Calculated properties

## MgZnO2 (P4/mmm), -2.25% biaxial strain in the (100) plane, other dimensions held
PBE results
energy relative to the unstrained cell: 13.32 meV/atom
mean in-plane stress, positive in tension: -9.665 GPa

## orthorhombic In$_{2}$AlSbAs$_{2}$ (Imm2, #44)
PBEsol results
shear modulus (Hill average): 27.66 GPa
Young's modulus (Hill average): 71.13 GPa
Poisson's ratio (Hill average): 0.286
Vickers hardness (empirical estimate): 4.176 GPa
longitudinal speed of sound in a polycrystal: 4.230 km/s
transverse speed of sound in a polycrystal: 2.317 km/s

## tetragonal PbTiO$_{3}$
CHGNet 0.3.0 (machine-learned potential) results
volume: 14 Å³ per atom
lab value: volume 12.68 Å³/atom (298 K, diffraction)

## hcp Cu, -2.4% biaxial strain parallel to (11$\bar{2}$0)
ADP (force field) results
energy relative to the unstrained cell: 8.039 meV/atom
mean in-plane stress, positive in tension: -4.425 GPa